Formula, Space group, System, Theory, Result, lab value
triclinic C17H22B10, P-1, under an applied pressure of 1 GPa, AK13, calculated minimum direct energy gap 2.199 eV, -
CaIrO3-type magnesium metagermanate, -, -, N12-SX, calculated minimum direct energy gap 5.196 eV, "MgGeO3 (Pbca): optical gap = 5.68 eV (polycrystal, 295 K, diffuse reflectance)"
rhombohedral SrCO3 (strontium carbonate), R32, -, vdW-DF-cx, calculated minimum direct energy gap 4.951 eV, -
orthorhombic HfO4Pb, Cmmm, -, HSE06, calculated minimum direct energy gap 2.629 eV; polycrystalline shear modulus in the Voigt-Reuss-Hill approximation 83.87 GPa; Young's modulus (Voigt–Reuss–Hill average) 219.7 GPa; Poisson's ratio (Hill) 0.310; longitudinal sound velocity vl (polycrystalline) 5.660 km s⁻¹; aggregate shear-wave velocity VS 2.970 km s⁻¹, -
alpha-bismuth ferrite, -, -, r2SCAN, calculated minimum direct energy gap 1.951 eV, -
La2YAg3O6, C2/m, -, PBEsol, calculated minimum direct energy gap 3.052 eV, -
triclinic C14H14B2N2O12Pt, P-1, under an applied pressure of 3 GPa, DSH, calculated minimum direct energy gap 4.765 eV, -
CaMgV2O7, C2, -, PBEsol, calculated minimum direct energy gap 3.135 eV, -
monoclinic C4O2Te4, P21/c, -, HSE06+D3, calculated minimum direct energy gap 2.341 eV; hole effective mass (harmonic mean over directions) 1.227 m_0, -
trigonal Cd3S4Se4Zn5, P3m1, -, LDA (VWN), calculated minimum direct energy gap 0.510 eV, -
monoclinic AsB4P2Sb, Pm, strained +1.5% in shear between [010] and [001], evGW0@r2SCAN, calculated minimum direct energy gap 1.338 eV, -
tetragonal CdTe4Zn3, P-4m2, -, PBEsol, calculated minimum direct energy gap 1.036 eV, -
B3InN2P2, -, 2D sheet, HSE06, calculated minimum direct energy gap 2.550 eV; mean 2D Young's modulus 128.4 N/m, -
YSbSe3, Cc, on the lattice of BiSbSe3, HSEsol, calculated minimum direct energy gap 1.283 eV, -
tetragonal S4Sr3Zn, P4/mmm, -, GW (G0W0 from r2SCAN), calculated minimum direct energy gap 2.902 eV, -
rhombohedral BeCd3Se4, R3m, -, rVV10, calculated minimum direct energy gap 0.610 eV, -